Crystal  Space group  Case  Functional  Remark  Highest Γ-point phonon frequency [cm-1]  measured
Al3Hf2Zn  #166  -  HISS  without LO-TO splitting  485  -
Al2CuGaGe2Sc3  #38  -  PET-OMat-S (machine-learned potential)  without LO-TO splitting  320  -
CdLi3Rh2  #65  -  PBEsol  without LO-TO splitting  444  -
As2BaSr2  #164  -  PBEsol+D3  without LO-TO splitting  162  -
InSn  P63/mmc  -  PBEsol  without LO-TO splitting  126  -
InAl7N5AsP2  Pm  +2% uniaxial strain along [010]  r²SCAN  without LO-TO splitting  726  -
Al3BN2P2  #115  at 12 GPa  r²SCAN  without LO-TO splitting  777  -
antimony(III) oxide  #14  -  HSE06+D3(BJ)  without LO-TO splitting  687  Sb2O3 (Pccn): highest zone-centre phonon 683.3 cm⁻¹ (powder, Raman)